## hexagonal LaPtPdIn [P-6m2], silver dopant on a platinum site (AgPt), 1/8 substitution
BLYP results
N(E) within ~0.4 eV of E_F: 0.519 states/eV per atom

## cubic Co4SnSb12 [Im-3]
vdW-DF3-opt2 results
N(E) within ~0.4 eV of E_F: 0.361 states/eV per atom

## rhombohedral ordered IrSbSe0.75S0.25 [R3]
revM11 results
computed VBM–CBM gap: 6.82 eV

## RuPtNiAl3 [P4mm]
PBEsol results
formation energy: -0.80 eV per atom

## (10-10) hexagonal Y3Ir2NiAl3 surface [P-62m], 17.9 Å slab
r2SCAN results
mean nearest-neighbour distance: 2.669 Å
separation of the film's two opposite outermost atomic planes: 16.78 Å
minimum atomic pair distance r_min: 2.541 Å

## Ti2WMoC3 [P1], Hf substituting for Ti (site 2 of 2), 1 in 8
BEEF-vdW results
N(E) within ~0.4 eV of E_F: 0.374 states/eV per atom

## tetragonal Sr8AuAs5 [I-4], lanthanum dopant on a strontium site (LaSr) (site 2 of 2), 1/16 substitution
r2SCAN results
total spin moment per cell: 1 μ_B

## (110) cubic SrLaAuGe surface [F-43m], 5.3 Å slab
HSE06 results
computed smallest direct gap: 0.982 eV

## ilmenite-type magnesium metagermanate
DD-r²SCANH results
computed largest energy gap near the Fermi level: 7.526 eV
computed highest occupied to lowest unoccupied eigenvalue gap: 7.526 eV
measured: MgGeO3 (Pbca): optical gap 5.68 eV (polycrystal, 295 K, diffuse reflectance)

## Sn2PtS6 [C2/m]
r²SCAN+D3(BJ) results
remark: doubtful
hole conductivity effective mass (directional harmonic mean): 0.845 m_0

## tetragonal LaGa6Al [P4/mmm], nickel dopant on an aluminum site (NiAl), 1/4 substitution
r²SCAN+rVV10 results
remark: doubtful
substitution energy E_sub: -1.26 eV

## orthorhombic BaMgAg [Pnma]
r2SCAN results
atomic volume: 30.8 A^3/atom

## (110) tetragonal Ti3Fe2Pd surface [P4/mmm], 10.1 Å slab
optB86b-vdW results
WF: 4.43 eV

## Zr3Ti4NiSi8 [Pm], neutral Si vacancy (site 1 of 8), 32-atom cell
r2SCAN results
N(E) within ~0.4 eV of E_F: 0.575 states/eV per atom

## CaTi2N3 [Immm]
mBEEF results
N(E) within ~0.2 eV of E_F: 0.388 states/eV per atom

## orthorhombic FeCoAl12 [Amm2], neutral cobalt-on-aluminum antisite defect (CoAl) (next to 10 Al and 1 Fe), cell size N_atoms = 28
r2SCAN results
average outward displacement of the defect's nearest neighbors: -0.110 Å
largest host-atom relaxation distance: 0.289 Å